AgAlS2 in P3m1, Sb substituting for Al, 1 in 9 by DFT (r2SCAN) -> calculated largest gap near EF 1.404 eV, calculated highest occupied to lowest unoccupied eigenvalue gap 1.404 eV [experiment: undoped AgAlS2 (I-42d): band gap = 3.13 eV (single crystal, room-temperature gap)]
CaPS3, nanosheet by DFT-PBEsol -> calculated largest gap near EF 2.499 eV, calculated highest occupied to lowest unoccupied eigenvalue gap 2.499 eV
KZrSe2F in No. 11, I atom occupying a Se lattice site (5-fold site), 1 in every 16 substituted by hybrid DFT (HSE06) -> calculated largest gap near EF 1.867 eV, calculated highest occupied to lowest unoccupied eigenvalue gap 0.000 eV
rutile tin(IV) oxide in No. 136, Cr atom occupying a Sn lattice site, 1 in every 8 substituted by PBEsol+U (remark: doubtful) -> calculated largest gap near EF 0.606 eV [experiment: SnO2 (P42/mnm): band gap = 3.6 eV (n-type)]
RbGdO2 in No. 166 by hybrid DFT (HSE06) -> calculated largest gap near EF 4.610 eV, calculated highest occupied to lowest unoccupied eigenvalue gap 4.610 eV, largest single-site spin moment (m_max) 6.944 Bohr magnetons
MgCdHgS3 in No. 8 by HISS -> calculated largest gap near EF 2.445 eV, calculated highest occupied to lowest unoccupied eigenvalue gap 2.445 eV
germanium carbide in No. 10 by HSE06+D3(BJ) -> calculated largest gap near EF 0.443 eV, calculated highest occupied to lowest unoccupied eigenvalue gap 0.443 eV
chalcopyrite magnesium germanium diarsenide, W atom occupying a Mg lattice site, 1 in every 10 substituted by DFT (r2SCAN) -> calculated largest gap near EF 0.499 eV, calculated highest occupied to lowest unoccupied eigenvalue gap 0.499 eV
orthorhombic CZSiS by DSH -> calculated largest gap near EF 3.240 eV, calculated highest occupied to lowest unoccupied eigenvalue gap 3.240 eV [experiment: band gap = 2.94 eV (orthorhombic, wurtzite-derived)]
Ga3AlNAs3 in No. 25, Ti atom occupying a Ga lattice site (site 3 of 3), 1 in every 12 substituted by HISS -> calculated largest gap near EF 1.041 eV, calculated highest occupied to lowest unoccupied eigenvalue gap 1.041 eV, total magnetization of the cell 1 Bohr magnetons, largest single-site spin moment (m_max) 0.726 Bohr magnetons
MgC2 in P42/mnm, Fe substituting for Mg, 1 in 16 by hybrid DFT (HSE06) -> calculated largest gap near EF 2.547 eV, calculated highest occupied to lowest unoccupied eigenvalue gap 2.547 eV, total magnetization of the cell 2 Bohr magnetons, largest single-site spin moment (m_max) 2.067 Bohr magnetons
sodium chromate(VI) in No. 121 by hybrid DFT (HSE06) -> calculated largest gap near EF 4.516 eV, calculated highest occupied to lowest unoccupied eigenvalue gap 4.516 eV